Q: What does DFT (PBEsol) give for an yttrium nickel borocarbide(100) slab in I4/mmm (3.5 Å thick film)?
A: The surface formation energy is 2.38 J/m^2.

Q: What does r2SCAN+rVV10 give for Pt3CuAl4 in R3 (remark: doubtful)?
A: The N(E) within ~0.4 eV of E_F is 0.211 states/eV per atom.

Q: What does DFT-LDA give for cubic aluminium phosphide?
A: The calculated max. energy gap near E_F is 1.442 eV and the calculated HOMO-LUMO gap is 1.442 eV.
Measurements on it find a band gap of 2.5 eV (sphalerite, 298 K).

Q: What does rev-vdW-DF2 give for a neutral C-on-Si antisite (3-fold site) in Si2CGe in P3m1 (36-atom cell)?
A: The N(E) within ~0.4 eV of E_F is 0.233 states/eV per atom.

Q: What does DFT (PBEsol) give for AuInGe2N4 in I-4?
A: The length of lattice vector a is 4.816 angstrom and the unit-cell parameter c is 8.875 angstrom.

Task: estimate the PET-OMAD-S+D3(BJ) (machine-learned potential) result for a two-dimensional crystal of MoSSe in P6₃mc (1-layer-thick film).
Answer: energy of cleavage 0.90 J/m^2

Q: What does DFT (PBEsol) give for spinel cadmium chromium sulfide in Fd3̄m?
A: The maximum spin magnetic moment on a single atom is 2.688 μB.
In experiments on CdCr2S4 (Fd-3m), the ordered moment is 3 μB (normal cubic spinel, single crystal, for Cr, 2 K, SQUID magnetometry).

Q: What does DFT (PBEsol) give for Bi_Ta in TaWMoN₃ in P3m1 (1 out of 4)?
A: The length of lattice vector a is 2.900 angstrom, the unit-cell parameter c is 8.783 angstrom, the average nearest-neighbor distance at the 6-coordinate dopant site is 2.455 angstrom and the volume change per atom is 4.116 %.

Q: What does DFT (PBE) give for Cu2MnSnS4 in Fmm2?
A: The N(E) within ~0.4 eV of E_F is 0.170 states/eV per atom, the near-E_F spin polarization is 13.29 % and the maximum spin magnetic moment on a single atom is 3.935 μB.
When Cu2MnSnS4 (I-42m) is measured, the ordered moment is 4.28 μB (single crystal, for Mn, 2 K, single-crystal neutron diffraction).

Task: estimate the rev-vdW-DF2 result for Sn₂SSe₂Te in Pm.
Answer: mean atomic volume 26.9 A^3/atom

Task: estimate the r2SCAN meta-GGA result for vanadium substituting for tin (site 1 of 2) in SnGeSiN₄ in Pm (1 out of 4).
Answer: total spin magnetic moment of the cell 1 μB and maximum spin magnetic moment on a single atom 0.706 μB

Task: estimate the DFT-LDA result for Oᵢ (q = 0) in SrMg₂ in P6₃/mmc (cell size N_atoms = 36).
Answer: N(E) within ~0.4 eV of E_F 0.675 states/eV per atom

Task: estimate the RPBE result for an antifluorite diiridium phosphide(111) slab (12.9 Å thick film) (remark: doubtful: it includes the strain energy of another functional's geometry).
Answer: surface formation energy 1.94 J/m^2

Q: What does DFT (PBEsol) give for a film with its surfaces parallel to the (110) planes of MgSc₂Al (thickness ~7 Å, Cd replacing the outermost Mg atoms)?
A: The N(E) within ~0.2 eV of E_F is 1.026 states/eV per atom.

Q: What does optB86b-vdW give for a hexagonal lanthanum oxysulfide(112̄0) slab (4.1 Å thick film) (remark: doubtful: it includes the strain energy of another functional's geometry)?
A: The surface formation energy is 1.02 J/m^2.

Task: estimate the r2SCAN+D3(BJ) result for a two-dimensional crystal of InGa₅Te₆ in Cm (2L).
Answer: average distance from each atom to its closest neighbor 2.576 angstrom, z_max − z_min of the atomic positions 13.32 angstrom and mean interlayer distance 7.749 angstrom